DFT results

Experiment gives unstrained ZnS (phase not stated) a band gap of 3.68 eV (300 K, direct). GLLB-SC gives ZnS (P3m1) (+6.75% shear strain between [1-100] and [11-20]) a computed VBM–CBM gap of 3.2 eV. In the lab, Mo1 S1 Se1 (Janus 1H monolayer, P3m1) shows an optical gap of 1.75 eV (monolayer, 77 K, photoluminescence). GLLB-SC gives Mo1 S1 Se1 (P-3m1, trigonal) a computed VBM–CBM gap of 0.9 eV. DFT (PBE) gives η-AuSn₄ (Ccce, orthorhombic) (+1.6% (010) biaxial strain) a computed VBM–CBM gap of 0.0 eV. PBE0@PBE predicts that HfZr₃O₈ (hafnium zirconium oxide) (Amm2, orthorhombic) has a computed VBM–CBM gap of 6.9 eV. WC predicts that NiCo2Al2 (P3m1) has a computed VBM–CBM gap of 0.0 eV. Experiment gives Ga0.5In0.5As (alloy) a band gap of 0.8 eV (polycrystal, 100 K, direct, n = 5e16 to 2.5e18 cm-3, photoconductivity). vdW-DF2 gives CuAu-I ordered InGaAs₂ a computed VBM–CBM gap of 0.0 eV. Measurements on RbF (NaCl structure, Fm-3m) find a band gap of 10.3 eV. SCAN predicts that RbF (rubidium fluoride) (P6₃/mmc, hexagonal) has a computed VBM–CBM gap of 5.4 eV. DFT (r2SCAN) gives C6 Ge1 Si5 (P3m1, trigonal) a computed VBM–CBM gap of 2.1 eV.